First-principles data

Compound  Space group  Case  Method  Remark  Result  observed
Ga2AlB3N2P4  Cm  +0.75% biaxial strain in the (001) plane  DFT-HSE06  -  unit-cell parameter a 17.54 Å; b lattice parameter 3.321 Å; lattice parameter c 5.784 Å; density ρ 3.670 g/cc; avg. NN distance rNN 1.873 Å; distance from aluminum to the closest atom in its first coordination shell 2.210 Å  -
As1 S1 Sc2  No. 166  -  DFT-r2SCAN  -  unit-cell parameter a 3.783 Å; lattice parameter c 18.52 Å; density ρ 4.273 g/cc; avg. NN distance rNN 2.672 Å  -
PdCu4Sb (palladium copper antimonide)  No. 216  -  DFT-r2SCAN  -  unit-cell parameter a 6.917 Å; density ρ 9.683 g/cc; avg. NN distance rNN 2.579 Å; distance from antimony to the closest atom in its first coordination shell 2.869 Å; distance from antimony to the furthest atom in its first coordination sphere 2.995 Å  -
CdI2-type HfSe2  -  -  HSE06+D3  -  unit-cell parameter a 3.737 Å; lattice parameter c 6.333 Å; density ρ 7.293 g/cc; avg. NN distance rNN 2.660 Å; distance from selenium to the closest atom in its first coordination shell 2.660 Å; distance from selenium to the furthest atom in its first coordination sphere 2.660 Å  a = 3.76 Å (1T, single crystal, 20 K, electron diffraction in EELS spectrometer), density 7.46 g/cm³
NiAgCu2  P4mm  -  DFT-PBEsol  -  unit-cell parameter a 2.696 Å; lattice parameter c 6.828 Å; density ρ 9.829 g/cc; avg. NN distance rNN 2.495 Å  -
LiLuC2O6  R-3  +2.4% uniaxial strain along [0001]  DFT-r2SCAN  -  unit-cell parameter a 4.782 Å; lattice parameter c 15.99 Å; density ρ 4.751 g/cc; avg. NN distance rNN 1.471 Å; distance from lithium to the closest atom in its first coordination shell 2.195 Å; distance from lithium to the furthest atom in its first coordination sphere 2.195 Å  -
Cu-Sn compound Cu3Sn  No. 194  under biaxial strain of +3% in the (11-20) plane  DFT-r2SCAN  -  unit-cell parameter a 5.617 Å; lattice parameter c 4.366 Å; density ρ 8.905 g/cc; avg. NN distance rNN 2.594 Å; distance from copper to the closest atom in its first coordination shell 2.557 Å; distance from copper to the furthest atom in its first coordination sphere 3.040 Å  unstrained Cu3Sn (phase not stated): density 8.9 g/cm³ (298 K)
ordered K0.5Na0.5LiS  No. 99  -  DFT-r2SCAN  -  unit-cell parameter a 4.159 Å; lattice parameter c 6.860 Å; density ρ 1.961 g/cc; avg. NN distance rNN 2.663 Å  -
ordered In0.375Ga0.625Se0.625S0.375  No. 156  under biaxial strain of +1.5% in the (0001) plane  r²SCAN+D3(BJ)  -  unit-cell parameter a 3.848 Å; lattice parameter c 32.04 Å; density ρ 4.786 g/cc; avg. NN distance rNN 2.489 Å; distance from selenium to the closest atom in its first coordination shell 2.483 Å; distance from selenium to the furthest atom in its first coordination sphere 2.603 Å  -
La-Mg-Ga compound La4Mg3Ga  No. 166  +3% [1-100] uniaxial strain  DFT-r2SCAN  -  unit-cell parameter a 5.645 Å; lattice parameter c 27.12 Å; density ρ 4.751 g/cc; avg. NN distance rNN 3.310 Å; distance from magnesium to the closest atom in its first coordination shell 3.313 Å; distance from magnesium to the furthest atom in its first coordination sphere 4.113 Å  -
InBiCl6  P312  -  HSE06+D3  -  unit-cell parameter a 6.743 Å; lattice parameter c 6.195 Å; density ρ 3.652 g/cc; avg. NN distance rNN 2.557 Å  -
I2 Se2 Zr1  No. 12  under biaxial strain of +2% in the (001) plane  r²SCAN+D3(BJ)  -  unit-cell parameter a 7.443 Å; b lattice parameter 13.03 Å; lattice parameter c 7.449 Å; density ρ 4.953 g/cc; avg. NN distance rNN 2.671 Å; distance from zirconium to the closest atom in its first coordination shell 2.747 Å  -
Rb2KBr3 (rubidium potassium bromide)  No. 164  -  DFT-HSE06  -  unit-cell parameter a 4.860 Å; lattice parameter c 11.91 Å; density ρ 3.066 g/cc; avg. NN distance rNN 3.420 Å  -
Ni-Mn compound NiMn  No. 59  -  DFT-r2SCAN  -  unit-cell parameter a 2.390 Å; b lattice parameter 3.528 Å; lattice parameter c 4.911 Å; density ρ 9.114 g/cc; avg. NN distance rNN 2.390 Å; Mn–neighbour distance averaged over the 12 closest atoms 2.444 Å  -
RaAs2O6  P-31m  -  DFT-r2SCAN  -  unit-cell parameter a 4.911 Å; lattice parameter c 6.053 Å; density ρ 6.197 g/cc; avg. NN distance rNN 1.945 Å  -
ordered Sr0.25Ca0.75Ge  No. 8  -1% [100] uniaxial strain  DFT-r2SCAN  -  unit-cell parameter a 9.150 Å; b lattice parameter 8.123 Å; lattice parameter c 5.960 Å; density ρ 4.047 g/cc; avg. NN distance rNN 2.858 Å; distance from germanium to the closest atom in its first coordination shell 2.584 Å  -
Ac1 Ag2 B1 S4  No. 23  -  DFT-r2SCAN  -  unit-cell parameter a 6.584 Å; b lattice parameter 6.594 Å; lattice parameter c 7.432 Å; density ρ 5.989 g/cc; avg. NN distance rNN 2.232 Å; avg. NN distance (S) 1.937 Å  -
chalcostibite CuSbS2  No. 62  under biaxial strain of -1.2% in the (100) plane  DFT-r2SCAN  -  unit-cell parameter a 6.116 Å; b lattice parameter 3.746 Å; lattice parameter c 14.39 Å; density ρ 5.026 g/cc; avg. NN distance rNN 2.322 Å; distance from sulfur to the closest atom in its first coordination shell 2.271 Å  CuSbS2 (Pnma): a = 6.016, b = 3.797, c = 14.499 Å (powder XRD, on the paper's own axes); unstrained CuSbS2 (chalcostibite, Pnma): density 4.95 g/cm³ (natural mineral)
InAlBP3  Pmn21  -  DFT-r2SCAN  -  unit-cell parameter a 3.714 Å; b lattice parameter 11.42 Å; lattice parameter c 5.281 Å; density ρ 3.640 g/cc; avg. NN distance rNN 2.182 Å  -
BaFe2C2 (barium iron carbide)  No. 139  under biaxial strain of -3% in the (001) plane  DFT-r2SCAN  -  unit-cell parameter a 3.398 Å; lattice parameter c 11.49 Å; density ρ 6.837 g/cc; avg. NN distance rNN 2.140 Å; distance from iron to the closest atom in its first coordination shell 1.885 Å; distance from iron to the furthest atom in its first coordination sphere 1.885 Å  -
Mg-La-Y compound Mg4LaY  No. 216  -  DFT-r2SCAN  -  unit-cell parameter a 8.669 Å; density ρ 3.314 g/cc; avg. NN distance rNN 3.236 Å  -
FeB2 (iron boride)  No. 62  at p = 15 GPa  DFT-r2SCAN  -  unit-cell parameter a 4.720 Å; b lattice parameter 4.721 Å; lattice parameter c 3.655 Å; density ρ 6.319 g/cc; avg. NN distance rNN 1.808 Å; distance from boron to the closest atom in its first coordination shell 1.715 Å  -
C3 Ge1 Si1 Sn1  No. 8  -  DFT-r2SCAN  -  unit-cell parameter a 10.99 Å; b lattice parameter 3.282 Å; lattice parameter c 4.868 Å; density ρ 5.425 g/cc; avg. NN distance rNN 1.819 Å; Ge–neighbour distance averaged over the 4 closest atoms 2.126 Å  -
BaAuF5 (barium gold fluoride)  No. 2  -  DFT-PBEsol  doubtful  unit-cell parameter a 4.883 Å  -
In2AlSb3 (indium aluminum antimonide)  No. 8  -  DFT-PBEsol  -  unit-cell parameter a 6.424 Å; b lattice parameter 5.745 Å; lattice parameter c 8.486 Å; density ρ 6.772 g/cc; avg. NN distance rNN 2.888 Å; angle between the a and c axes of the conventional cell 103.1 °  -
Ti-Ag compound TiAg2  No. 191  -  DFT-r2SCAN  -  unit-cell parameter a 4.658 Å; lattice parameter c 2.704 Å; density ρ 8.616 g/cc; avg. NN distance rNN 2.694 Å  -
ScCoIr2B2 (scandium cobalt iridium boride)  No. 66  under biaxial strain of +2% in the (010) plane  DFT-r2SCAN  -  unit-cell parameter a 5.288 Å; b lattice parameter 9.109 Å; lattice parameter c 6.134 Å; density ρ 11.46 g/cc; avg. NN distance rNN 2.290 Å; distance from scandium to the closest atom in its first coordination shell 2.973 Å  -
α-quartz SiO2  -  at p = 8 GPa  DFT-r2SCAN  -  unit-cell parameter a 4.660 Å; lattice parameter c 5.239 Å; density ρ 3.038 g/cc; avg. NN distance rNN 1.603 Å; distance from oxygen to the closest atom in its first coordination shell 1.603 Å; distance from oxygen to the furthest atom in its first coordination sphere 1.612 Å  SiO2 (P3221) at ambient pressure: a = 4.914, c = 5.406 Å (diffraction); SiO2 (α-quartz (low quartz), P3121) at ambient pressure: density 2.65 g/cm³
La2CdO2 (lanthanum cadmium oxide)  No. 69  -  DFT-r2SCAN  -  unit-cell parameter a 5.926 Å; b lattice parameter 5.929 Å; lattice parameter c 13.02 Å; density ρ 6.133 g/cc; avg. NN distance rNN 2.642 Å; Cd–neighbour distance averaged over the 22 closest atoms 3.890 Å  -
Y-Ru-Ag compound Y3Ru2Ag  No. 123  -  DFT-r2SCAN  -  unit-cell parameter a 3.422 Å; lattice parameter c 10.77 Å; density ρ 7.591 g/cc; avg. NN distance rNN 2.954 Å; Ag–neighbour distance averaged over the 14 closest atoms 3.308 Å  -
ZrTi2Se6 (zirconium titanium selenide)  No. 164  -1.2% [1-100] uniaxial strain  r²SCAN+D3(BJ)  -  unit-cell parameter a 3.599 Å; lattice parameter c 18.23 Å; density ρ 5.329 g/cc; avg. NN distance rNN 2.587 Å; distance from titanium to the closest atom in its first coordination shell 2.555 Å; distance from titanium to the furthest atom in its first coordination sphere 2.567 Å  -
Fe-Co-Ni compound FeCoNi2  No. 123  under biaxial strain of -1% in the (001) plane  DFT-r2SCAN  -  unit-cell parameter a 3.447 Å; lattice parameter c 3.617 Å; density ρ 8.971 g/cc; avg. NN distance rNN 2.437 Å; distance from iron to the closest atom in its first coordination shell 2.437 Å; distance from iron to the furthest atom in its first coordination sphere 2.498 Å  -